When Ge3Si2 (space group R-3m) (+4.5% biaxial strain in the (0001) plane) is calculated with DFT (LDA), the theoretical band gap is 0.00 eV. Experiment gives Si0.4Ge0.6 (alloy, amorphous) an optical gap of 1.41 eV (film, hydrogenated alloy).
When the Y-Ag-In compound YAg<sub>2</sub>In (space group I4/mmm, no. 139) is calculated with PET-MAD-S 1.6 (machine-learned potential), the volume is 21.0 Å³ per atom. As measured, YAg2In (Fm-3m) has a volume of 20.66 Å³/atom (diffraction).
We ran DFT-r2SCAN on the indium aluminum arsenide In<sub>5</sub>AlAs<sub>6</sub> (space group P3m1, no. 156) (uniaxially strained by -1.5% along [1-100]) and found that its mean transverse strain is 0.403 %.
When AlBa<sub>2</sub>SbO<sub>6</sub> (space group Fm-3m, no. 225) is calculated with DFT-PBEsol, the static permittivity is 17.6.
When Cd4HgS5 (space group I-4m2) is calculated with Stillinger-Weber (force field), the bulk modulus is 62 GPa.
When the yttrium boride YB (space group Cmcm, no. 63) is calculated with DFT-HSE06, the volume is 18.4 Å³ per atom.
We ran revTPSS on the calcium tin telluride CaSnTe<sub>2</sub> (space group P4/mmm, no. 123) ((001) plane strained biaxially by -4.5%, remaining dimensions unchanged) and found that its energy relative to the unstrained cell is 56.21 meV/atom and its mean in-plane stress, positive in tension is -7.044 GPa.
When scandium oxysulfide (space group P6<sub>3</sub>/mmc, no. 194) is calculated with DFT-r2SCAN, the energy of formation is -3.36 eV per atom. As measured, it has a formation enthalpy of -1828 kJ/mol (hexagonal, 298 K).